First-principles data

open-framework Si (Si24) [Cmcm]
functional: PBE
a-axis lattice constant: 3.852 Å
lattice constant b: 10.75 Å
c-axis length: 12.74 Å
ρ: 2.122 g/cm3
average distance from each atom to its closest neighbor: 2.353 Å
minimum first-shell coordination distance d$_{min}$ of Si: 2.348 Å
expt.: a = 3.818, b = 10.692, c = 12.637 Å (powder X-ray diffraction, on the paper's own axes), density = 2.163 g/cm³ (Si24)